DFT results

With PBEsol+DMFT, we obtain for ordered W0.5Mo0.5Ge0.5Si1.5 (No. 38) a maximum long-time d-shell magnetic moment in the paramagnetic phase of 0.000 μB, a max. instantaneous d moment of 1.671 μB and a quasiparticle mass enhancement factor m*/m_b of 1.032.

With r2SCAN+rVV10, we obtain for Co2 Mn1 Sn4 (No. 166) a mean density of states in a window of roughly ±0.2 eV centred on E_F of 0.357 states/eV per atom.

Calculations on O2 S1 Sc2 (No. 71) with r²SCAN yield a ρ of 3.261 g/cm^3, a nearest-neighbor distance averaged over all atoms of 2.184 Å, a lattice parameter a of 3.477 Å, a lattice constant b of 3.969 Å, a lattice parameter c of 11.36 Å and a mean Sc-site bond distance (CN = 4) of 2.105 Å.

With PET-OMAD-S (machine-learned potential), we obtain for Hg1 Pb3 Se3 Te1 (No. 160) (at 2 GPa) a frequency of the lowest Γ-point optical mode (negative values denote imaginary frequencies) of 22.53 cm-1.

With PET-OMat-S (machine-learned potential), we obtain for CaLa2Zn (P4/mmm) (-0.8% biaxial strain in the (100) plane) a frequency of the lowest Γ-point optical mode (negative values denote imaginary frequencies) of 72.36 cm-1.

With r²SCAN, we obtain for Ag5 Al1 (No. 123) (-1.5% uniaxial strain along [100]) a mean density of states in a window of roughly ±0.2 eV centred on E_F of 0.271 states/eV per atom, an elastic strain energy of 1.213 meV per atom and an axial stress under uniaxial loading (tensile positive) of -1.739 GPa.

Calculations on Ag4 Ba1 La1 (No. 216) with r²SCAN yield a ρ of 7.989 g/cm^3, a nearest-neighbor distance averaged over all atoms of 3.126 Å, a lattice parameter a of 8.379 Å and a mean Ag-site bond distance (CN = 6) of 2.963 Å.

With r²SCAN, we obtain for Ag1 Cu1 F6 (No. 148) (+1.2% biaxial strain in the (11-20) plane) a maximum atom-resolved spin moment of 1.061 μB, an elastic strain energy of 1.111 meV per atom and an average of the two in-plane principal stresses (tension taken as positive) of 1.171 GPa.

With r²SCAN, we obtain for Al1 As1 Ga2 P2 (No. 164) (at 6 GPa) (remark: without LO-TO splitting) a top zone-centre optical mode of 312 cm-1.

Experiment gives Co1 Si1 (P213) a formation enthalpy of -100 kJ/mol (298 K). With RPA@PBEsol, we obtain for Co1 Si1 (No. 194) (remark: doubtful: it includes the strain energy of another functional's geometry) a formation energy of -0.2 eV atom⁻¹.

With PBE0, we obtain for GaAl2BN4 (I-4) (at 3 GPa) a computed lowest direct band-gap energy E_dir of 5.082 eV.

Calculations on half-Heusler TiRhSb (No. 216) with PET-OMAD-S (machine-learned potential) yield a G_H of 51.67 GPa, an E_VRH of 137.5 GPa, an elastic constant C11 of 198.3 GPa, an elastic constant C12 of 104.0 GPa, an elastic constant C44 of 54.92 GPa and a Hill-averaged Poisson ratio of 0.331.

Experimentally, unstrained NiGe (Pnma) has a volume of 13.40 Å³/atom (diffraction). With PBEsol, we obtain for orthorhombic NiGe (Pnma) (-1% biaxial strain in the (001) plane) a mean atomic volume of 13 Å³/atom.

Calculations on Cd1 Cu2 Hf1 Se2 Te2 (No. 42) with PBEsol yield an elastic-constant Debye temperature T_D of 125.5 K.

Calculations on Ga2 O1 Y4 (No. 139) with PBEsol yield a computed band gap of 0.0 eV.

With HSE12, we obtain for La3Sb2Te (P-3m1) (on the lattice of Y3Sb2Te) a computed band gap of 0.0 eV.